hexagonal Ir3KB2 (space group P6/mmm, no. 191), spin-paired calculation; r²SCAN; density: 13.01 g/cm³; cohesive energy: 5.99 eV/atom; states at Fermi level: 0.36 per eV per atom
Σ = 5 (310) boundary in tantalum with two B segregants; GGA-PBE; work of separation: 5.08 J/m²; segregation energy: -2.71 eV per solute; embrittling potency: -1.74 eV per solute; segregation energy of the least bound solute: -2.74 eV
rhombohedral ThLa3N4 (space group R3m, no. 160); r²SCAN; volume: 18 Å³ per atom
cubic FeTiSb (space group F-43m, no. 216); GGA-PBE; volume: 18 Å³ per atom
chalcopyrite InLiTe2; r2SCAN+rVV10; density: 4.79 g/cm³; energy above competing phases: -31 meV/atom; cohesive energy: 3.07 eV/atom [observed: density = 4.87 g/cm³ (tetragonal)]
AlN grown in a hydrogen ambient (10^0 bar, 650 °C, anion share 1) with Mg at a doping level of 10^16.5 cm⁻³ and given a post-growth anneal at 650 °C; VASP (PBEsol with hybrid band edges) (remark: hydrogen from H2 or its compound with the anion, whichever gives it the lower chemical potential); acceptor level: 1.22 eV
tetragonal CuGeP2 (space group I-42d, no. 122), (101) facet; r²SCAN; surface energy: 0.9 J/m²
GaN: GaN with 1 In, 2 N and 1 Si added, and 2 Ga removed, in charge state +1, structure 5ee19d; our DFT code (PBEsol); energy from the start: -2.31 eV
tetragonal CoLaGe3 (space group I4mm, no. 107), (100) facet; RPBE; barrier to splitting gaseous H2 in RPBE: 0.21 eV; barrier to splitting adsorbed H2 in RPBE: 0.05 eV; adsorption energy of whole H2 in RPBE: -0.32 eV; energy of H2's fragments side by side in RPBE: -0.35 eV
hexagonal AgBaAs (space group P6_3/mmc, no. 194); r²SCAN; volume: 28 Å³ per atom [observed: volume = 27.32 Å³/atom (diffraction)]
h-BN strained by (+3, −1)% with C substituting for B at (0,0), (1,0), (1,1) and for N at (0,-1), (0,0), (1,1), O for N at (2,1) and Be for B at (1,-1); ΔSCF with r2SCAN; triplet above the ground state: 2.11 eV
Si in Ge(001) at +1.6% strain under Cl at Δμ = −0.05 eV; r²SCAN; surface energy: 0.275 J/m²; clearing potential: -0.858 eV; distance to a phase boundary: 0.78 eV
CrB-type GaSc; GGA-PBE; volume: 20 Å³ per atom [observed: volume = 19.98 Å³/atom (diffraction)]
CaLa4N4H (space group I4/m), (001) surface; RPBE; adsorption energy of H by RPBE: -0.38 eV
hexagonal Rh3CaB2 (space group P6/mmm, no. 191), (10-10) facet; PET-MAD; transition-state energy for splitting N2 by a learned potential, which relaxed the structures: 1.06 eV; adsorption energy of whole N2 by a learned potential, which relaxed the structures: -1.11 eV; energy of N2's fragments side by side by a learned potential, which relaxed the structures: -0.47 eV
3-fold coordinated fluorine atom in a 2.1 nm HfO2 dielectric (1.6 nm SiO2 underlayer, +0.25 V dipole); HSE06 trap levels in a multiphonon trap-assisted tunnelling and Tsu-Esaki device model; log10 of the gate leakage in A/cm²: -4.71
FeSi-type OsSi; r²SCAN; bulk modulus: 224 GPa
BAs:Be ([Be] = 10^17.7 cm⁻³, growth temperature 900 °C, anion share 1); HSE (25% exact exchange, 33% in cubic BN) defect energies in mass action; log10 of the holes per cm³: 17.57; log10 of the solubility per cm³: 18.97; supersaturation: -0.584 eV
cubic La6K2Te7 (space group Fm-3m, no. 225), (100) facet; r2SCAN+rVV10; surface energy: 0.5 J/m²
trigonal Gd2GeCl2 (space group P-3m1, no. 164); r2SCAN+rVV10; largest atomic moment: 7.03 μB; magnetisation: 0.00 T; lead of parallel spins over the best other order: -14 meV per magnetic atom
orthorhombic CdNa2Cl4 (space group Pbam, no. 55); r²SCAN; density: 3.02 g/cm³; energy above competing phases: 5 meV/atom; cohesive energy: 2.99 eV/atom
NiSi2 (space group Fm-3m); r2SCAN+rVV10; density: 4.91 g/cm³; energy above competing phases: -34 meV/atom; cohesive energy: 5.21 eV/atom; states at Fermi level: 0.27 per eV per atom [observed: density = 4.83 g/cm³ (cubic, 298 K)]
cubic AlCa2AsO6 (space group Fm-3m, no. 225); r2SCAN+rVV10; density: 4.62 g/cm³; cohesive energy: 5.60 eV/atom
tetragonal LuBa2LiSi2 (space group P-4m2, no. 115), (001) facet; r2SCAN+rVV10; surface energy: 0.4 J/m²